Simulation summary

According to PBE0@PBE, PbSnSSe [Amm2] (at 2 GPa) has a calculated energy gap of 1.55 eV. According to WC, V [Im-3m] has a volume per atom of 13.0 A^3/atom. In experiments on it, the volume is 13.88 Å³/atom (diffraction). At the PBE level, InYAl₂N₄ [P-42m] shows a volume per atom of 13.6 A^3/atom. According to r²SCAN, Zn₃SSeTe [P3m1] has a heat of formation of -0.74 eV atom⁻¹. According to mBJ, BaSr2Hf3O9 [P4/mmm] has a m_h* (harmonic average over directions) of 1.542 m_e. At the PBE level, SnGe₂O₆ [C2/c] (+1% biaxial strain in the (001) plane, other dimensions held) shows a calculated minimum direct band gap of 2.128 eV. According to PBEsol, MnAs [P6₃/mmc] has an average DOS within approximately ±0.2 eV of the Fermi level of 0.704 states/eV per atom, a mean Fermi velocity ⟨v_F⟩ of 3.383 10⁵ m/s, a DOS spin polarization near E_F of -15.21 % and a highest spin magnetic moment among all atomic sites of 2.503 Bohr magnetons. When it is measured, the ordered moment is 2.7 μB (NiAs type, powder, for Mn, 293 K, magnetic form factor extrapolated to zero scattering vector, neutron diffraction). At the PBEsol level, β-WB [Cmcm] shows an a-axis lattice constant of 3.153 angstrom, a b of 8.452 angstrom, a c-axis lattice parameter of 3.082 angstrom, a crystallographic density D_x of 15.74 g/cm3 and an average nearest-neighbor distance of 2.086 angstrom. In experiments on WB (Cmcm), a = 3.135, b = 8.454, c = 3.066 Å (on the paper's own axes) and the density is 16 g/cm³ (β). At the PET-OMAD-S (machine-learned potential) level, Pb₃GeSe₄ [P4/mmm] shows a volume per atom of 26.9 A^3/atom. According to HSE06@PBE, MgZnO₂ [Pmn2₁] (+1% biaxial strain in the (001) plane) has a calculated energy gap of 3.66 eV. When Mg0.5Zn0.5O (alloy) is measured, the band gap is 4.5 eV (film, metastable solid solution). At the PBE level, Ba₂Bi [I4/mmm] (+1% biaxial strain in the (001) plane) shows a (001) out-of-plane strain of -0.445 %. According to SevenNet-l3i5 (machine-learned potential), Ta₅Al₂C₃ [R-3m] has a lowest zone-centre optic mode frequency (negative when imaginary) of 39.53 cm-1. According to RPBE, TiGeO₄ [Cmmm] has a volume per atom of 10.5 A^3/atom. At the PBEsol+D3(BJ) level, Al₂Se₂ClBr [Pmm2] (-2.4% biaxial strain in the (001) plane) shows a ΔE vs. the undeformed cell of 12.06 meV per atom and a mean in-plane stress σ_∥ (positive = tensile) of -3.702 GPa. According to r2SCAN+rVV10, Lu2Bi2AsCl [P3m1] has a heat of formation of -0.75 eV atom⁻¹. According to PBEsol, cubic VN has an average DOS within approximately ±0.2 eV of the Fermi level of 0.825 states/eV per atom, a mean Fermi velocity ⟨v_F⟩ of 4.461 10⁵ m/s, a Hill shear modulus of 172.8 GPa, a Hill-averaged Young's modulus of 444.1 GPa, an elastic stiffness constant C12 of 170.5 GPa and an elastic stiffness constant C44 of 130.2 GPa. Experiment gives it a shear modulus of 159 GPa (isotropic average) and a Young's modulus of 357 GPa (NaCl type). Experiment gives VN (Fm-3m) a C44 of 133 GPa (film, line-focus acoustic microscopy). Experiment gives VN (cubic, Fm-3m) a C12 of 142 GPa (epitaxial single-crystal film on MgO(001), 2.6 um thick, SAW velocity directional variation). At the PBE0 level, MgAg₂SiS₄ [Pmn2₁] shows a calculated energy gap of 3.47 eV. According to r²SCAN, W3Mo5 [Cmm2] (+2.4% uniaxial strain along [100]) has a volume per atom of 16.0 A^3/atom. At the MACE-MPA-0 (machine-learned potential) level, Sc₂GaAlO₆ [R3] shows an incompressibility of 187 GPa. At the PBE level, a sheet of Zr2WVSe8 (remark: doubtful: the average over energy may be far from the value at the Fermi level itself, and can even change the other way) shows an average DOS within approximately ±0.2 eV of the Fermi level of 0.590 states/eV per atom. At the PBE+D3(BJ) level, WNbS₂Te₂ [P-6m2] shows a volume per atom of 20.9 A^3/atom. At the PBEsol level, Pb₂STe [P4/mmm] shows a volume per atom of 29.9 A^3/atom. At the PET-OMAD-S (machine-learned potential) level, TiAl₂ [Cmmm] (-1% uniaxial strain along [010]) shows a volume per atom of 15.5 A^3/atom. When unstrained TiAl2 (Cmmm) is measured, the volume is 16.09 Å³/atom (diffraction). At the r²SCAN level, SnSi₂O₆ [C222] (at 7.5 GPa) (remark: doubtful) shows a m_h* (harmonic average over directions) of 1.647 m_e. At the PBEsol level, LiMg₂Mn₃O₈ [R3m] (-2.4% biaxial strain in the (0001) plane) (remark: doubtful: the average over energy may be far from the value at the Fermi level itself, and can even change the other way) shows a DOS spin polarization near E_F of -95.64 %. At the PBE level, Pd₄GeSi₃ [R3] shows a crystallographic density D_x of 8.076 g/cm3, an average nearest-neighbor distance of 2.571 angstrom, an a-axis lattice constant of 6.877 angstrom, a c-axis lattice parameter of 8.775 angstrom and a mean Pd-site bond distance (CN = 13) of 2.830 angstrom. According to SevenNet-l3i5 (machine-learned potential), Ge₃Si₃N₈ [P-6] (-2% biaxial strain in the (0001) plane) has a volume per atom of 11.3 A^3/atom. At the optB88-vdW level, Ge₉SnSi₂ [Cm] shows a calculated energy gap of 0.00 eV. According to mBJ, LiBiO3 [R-3c] (+1% biaxial strain in the (0001) plane) has a calculated energy gap of 1.08 eV. In the lab, unstrained LiBiO3 (Pccn) shows an optical gap of 1.8 eV (diffuse reflectance). According to GFN1-xTB (tight binding), GeSi₇C₈ [Pm] (on the lattice of SnSi7C8) has a m_h* (harmonic average over directions) of 1.053 m_e. According to PBEsol, ZrNbC₂ [P4/mmm] has an elastic stiffness constant C13 of 108.7 GPa, an elastic stiffness constant C33 of 627.4 GPa, an elastic stiffness constant C44 of 174.9 GPa, a ν (Hill average) of 0.208, a longitudinal wave velocity of the polycrystalline aggregate of 8.617 km/s and a v_t (polycrystal) of 5.234 km/s. At the PBEsol level, α-Ga2O3 [R-3c] (-2.4% biaxial strain in the (0001) plane) shows a lowest zone-centre optic mode frequency (negative when imaginary) of 157.9 cm-1, an average high-frequency dielectric constant of 4.310, an orientationally averaged refractive index in the long-wavelength limit of 2.076 and an extraordinary minus ordinary refractive index of 0.002. As measured, Ga2O3 (R-3c) has a refractive index of 2.01 (film, 269 nm, at 633 nm, spectroscopic ellipsometry). As measured, unstrained Ga2O3 (α, corundum, R-3c) has an electronic permittivity of 3.69.